First-principles data

Formula  Space group  Case  lab value  Theory  Remark  Heat of formation [eV per atom]
ordered Mg0.5Zn0.375Hg0.125Se0.25Te0.75  #8  -  -  DFT-PBE  -  -0.68
ordered Ba3Si0.5Ge0.5O5  #121  -  -  DFT-PBE  doubtful: it includes the strain energy of another functional's geometry  -2.61
GaSb  #119  -  GaSb (F-43m): formation enthalpy = -41.8 kJ/mol (298 K)  DFT-PBEsol  -  -0.01
Pd3K2Te4  #70  -  -  WC  doubtful: it includes the strain energy of another functional's geometry  -0.56
ScTiAl2O6  R3  -  -  MACE-MPA-0 (machine-learned potential)  -  -3.19
1T'-MoTe2  -  -  formation enthalpy = -84 kJ/mol, or -0.2902 eV/atom (powder, 298.15 K, quoted from O'Hare and Hope)  PBE+D3(BJ)  -  -0.25
ordered W0.25Mo0.75Te0.5S1.5  #6  -  -  rev-vdW-DF2  -  -0.79
ordered K0.5Na2.5SbO4  #3  -  -  DFT-PBE  doubtful: it includes the strain energy of another functional's geometry  -1.53
GaZnNi2  #123  -  -  DFT-r2SCAN  doubtful: it includes the strain energy of another functional's geometry  -0.33
ordered W0.5Mo0.5N  #156  -  -  PET-OMat-S (machine-learned potential)  -  -0.39
AlGaScY2N5  #8  -  -  PET-MAD-S 1.6 (machine-learned potential)  -  -1.43
ordered Hf0.5Zr0.5Si  #14  -  -  DFT-PBE  doubtful: it includes the strain energy of another functional's geometry  -0.89
Si6GeCSn4  #5  -  -  vdW-DF-cx  doubtful: it includes the strain energy of another functional's geometry  0.28
ordered Rb0.25Na0.75MgF3  #229  -  -  vdW-DF-cx  doubtful: it includes the strain energy of another functional's geometry  -3.40
In2SbI  #186  sheet, 1 layer  -  SevenNet-0 (machine-learned potential)  doubtful: it includes the strain energy of another functional's geometry  -0.20
InBP2  #156  -  -  DFT-PBE  doubtful: it includes the strain energy of another functional's geometry  0.15
NbW  Cmme  -  -  MACE-MPA-0 (machine-learned potential)  -  -0.04
AlTi  #187  -  AlTi (L10 (γ), P4/mmm): formation enthalpy = -75.3 kJ/mol (298 K)  DFT (LDA)  doubtful: it includes the strain energy of another functional's geometry  -0.26
BaSr4Al9  R-3m  -  -  DFT-PBE  -  -0.26
Bi2SbAsSeTe5  #6  -  -  DFT (LDA)  doubtful: it includes the strain energy of another functional's geometry  -0.13
ZnAl3Pd2Pt2  #42  -  -  DFT-PBE  doubtful: it includes the strain energy of another functional's geometry  -0.79
Mg10ZnCdO12  P-1  -  -  rSCAN  doubtful: it includes the strain energy of another functional's geometry  -2.74
SnCu2Ag  #187  -  -  DFT-r2SCAN  -  0.21
ordered Hf0.5Ti0.5Ta0.5Nb0.5O4  #35  -  -  DFT-PBE  -  -2.90
YLa2H6F3  #166  -  -  revPBE  doubtful: it includes the strain energy of another functional's geometry  -1.68
Mo6Li2P3Cl3  #6  sheet, 1 layer  -  PET-MAD-S 1.6+D3(BJ) (machine-learned potential)  -  -0.46
AlSb  F-43m  -  formation enthalpy = -50.2 kJ/mol (zincblende, 300 K)  RPBE+D3  doubtful: it includes the strain energy of another functional's geometry  -0.17
BiSbTe3  #8  sheet, 1 layer  -  PBE+D3  doubtful: it includes the strain energy of another functional's geometry  -0.11
ordered K0.5Na0.5Ta0.5Nb0.5O3  #47  -  -  DFT-PBE  -  -2.63
GaAl4As5  Cm  -  -  DFT-PBE  doubtful: it includes the strain energy of another functional's geometry  -0.45
Y3LiS3TeSe  #174  -  -  SCAN  -  -1.65
GaAlSb2  Cm  -  -  MACE-MPA-0 (machine-learned potential)  -  -0.17